Crystal & Symmetry & System & Method & Theoretical band gap [eV] & experiment \\
\hline
Dion–Jacobson layered perovskite CsLaNb2O7 & - & - & WC & 1.59 & - \\
CoNiGe2 & Pmn21 & +6.75% shear strain between [001] and [010] & r2SCAN meta-GGA & 0.00 & - \\
wurtzite gallium arsenide & - & - & PBEsol0 & 1.67 & GaAs (sphalerite, F-43m): band gap 1.42 eV (298 K) \\
InGa3N2As2 & Pm & +1% uniaxial strain along [010] & WC & 0.00 & - \\
Si2CN4 & Aea2 & - & SCAN & 4.89 & - \\
trigonal Pd3AuSn2 & P-3m1, no. 164 & ε_[1-100] = -1%, uniaxial & DFT (PBEsol) & 0.00 & - \\
cubic Mg2AgCd & Fm-3m, no. 225 & at a pressure of 2 GPa & revPBE+D3(BJ) & 0.00 & - \\
α-lithium aluminum oxide & R-3m, no. 166 & - & HSE06@PBE & 8.01 & - \\
monoclinic hafnium trisulfide & P2_1/m, no. 11 & +3% (001) biaxial strain & GW (G0W0@PBE) & 2.07 & unstrained HfS3 (ZrSe3 type, P21/m): optical gap 1.95 eV (diffuse reflectance spectroscopy) \\
rock-salt rubidium fluoride & Fm-3m, no. 225 & - & GW (G0W0@PBEsol) & 9.05 & optical gap 9.5 eV (lowest absorption peak) \\
Rh2O3(II)-type indium(III) oxide & - & +1.5% biaxial strain parallel to (001), zero out-of-plane strain & r2SCAN meta-GGA & 1.35 & unstrained In2O3 (bixbyite): band gap 2.9 eV (direct, dipole-forbidden) \\
monoclinic LuLaTa2O8 & P2, no. 3 & - & DFT (PBEsol) & 3.95 & - \\
orthorhombic CdZnSnO4 & Imma, no. 74 & uniaxial ε_[100] = -4.5%, ε⊥ = 0 & HSE06@PBE & 2.22 & - \\
SnO & - & sheet, +1% biaxial strain in its plane & DFT (PBEsol) & 2.95 & - \\
rutile magnesium fluoride & P4_2/mnm, no. 136 & -3.6% biaxial strain parallel to (001), zero out-of-plane strain & GW (G0W0@LDA) & 12.29 & unstrained MgF2 (P42/mnm): band gap 12.2 eV \\
trigonal Mg4H2O5 & P-3m1, no. 164 & ε_[1-100] = +1.5%, uniaxial & optB88-vdW & 4.43 & - \\
AlB5N6 & P-6m2 & - & HSEsol & 3.93 & - \\
Bi3AsSeSTe4 & - & two-dimensional structure & PBE0@PBE & 1.83 & - \\
rhombohedral BaGeCO & R3m, no. 160 & - & r2SCAN meta-GGA & 0.00 & - \\
tetragonal SnZnO2 & P4/nmm, no. 129 & - & DFT (PBEsol) & 1.25 & - \\
monoclinic ordered Si0.75Ge0.25O2 & C2, no. 5 & [010], [001] shear strain component = +3.38% & GW (G0W0@PBE) & 8.05 & - \\
trigonal ZrTi2N3 & P-3m1, no. 164 & P-3m1 chemical order, 33% hetero-pairs & optB86b-vdW & 0.00 & - \\
In3AlP2As2 & Fmm2 & Amm2 order with 50% unlike pairs & PBE0@PBE & 2.00 & - \\
tetragonal HfSnO4 & P-4m2, no. 115 & - & HSE06@PBE & 3.38 & - \\